First-principles data

At the rVV10 level, calcite-type CoCO$_3$ shows a bulk modulus B of 127 GPa. In the lab, it shows a bulk modulus of 125 GPa (calcite structure, powder, 300 K, high-pressure energy-dispersive XRD).
At the RPBE level, CsCl-type CsBr shows an electronic contribution to the dielectric constant of 2.65. In experiments on CsBr (Pm-3m), the electronic permittivity is 2.83 (low temperature).
According to HSE06 with spin-orbit coupling, Te3 Tl2 (space group #9) (geometry: r2SCAN-rVV10) has a calculated bandgap of 0.5 eV. Experimentally, Te3 Tl2 (C2/c) has a band gap of 0.7 eV.
According to PBE+D3, Ba1 F4 Mg1 (space group #36) has a calculated smallest direct gap of 7.09 eV. Measurements on Ba1 F4 Mg1 (Cmc21) find an optical gap of 9.5 eV (absorption onset from transmission and excitation spectra).
According to GGA-PBE, Nb1 O6 Sr2 Y1 (space group #14) has a ΔH$_f$ of -3.1 eV atom⁻¹.
According to r²SCAN, EuB6 (space group Pm-3m) has a unit-cell parameter a of 4.149 Å. In the lab, it shows a = 4.184 Å (polycrystal).
At the PBE+D3 level, cubic KTaO$_3$ (remark: without LO-TO splitting) shows a maximum zone-center phonon frequency (no LO-TO splitting) of 522 cm-1. As measured, it has a highest zone-centre phonon of 546 cm⁻¹ (single crystal, 300 K, hyper-Raman scattering).
According to r2SCAN, corrected for spin-orbit coupling, kyawthuite (BiSbO$_4$) has a ΔH$_f$ of -1.4 eV atom⁻¹.
At the r2SCANh level, orthorhombic PbCl$_2$ shows a calculated smallest direct gap of 5.06 eV. In experiments on PbCl2 (Pnma), the band gap is 4.86 eV (orthorhombic, 5 K, from n=1 and n=2 excitons, assumed hydrogenic, exciton series).
At the r2SCAN+rVV10 level, Br2 Zn1 (space group #142) shows a volume of 29 A^3/atom. When it is measured, the volume is 29.42 Å³/atom (diffraction).
According to BEEF-vdW, Rh2 Sn1 Ti1 (space group #139) has a ΔH$_f$ of -0.7 eV atom⁻¹.
At the BEEF-vdW level, langbeinite-type Tl$_2$Cd$_2$(SO$_4$)$_3$ shows a ΔH$_f$ of -1.3 eV atom⁻¹.
At the BEEF-vdW level, CsCl-type TlI (space group Pm-3m) shows a ΔH$_f$ of -0.7 eV atom⁻¹. Experimentally, TlI (Cmcm) has a formation enthalpy of -123.8 kJ/mol (298 K).
According to HSE06+D3, MgNi3C (space group Pm-3m) has a magnetic moment per atom of 0.2 Bohr magnetons per atom.
At the B3LYP level, chalcopyrite CuGaSe2 (space group I-42d) shows a calculated smallest direct gap of 1.35 eV. In experiments on it, the band gap is 1.68 eV (chalcopyrite, 300 K).
According to PBE0, Ca1 O3 Sn1 (space group #62) has a calculated bandgap of 5.0 eV. When it is measured, the optical gap is 4.44 eV (perovskite).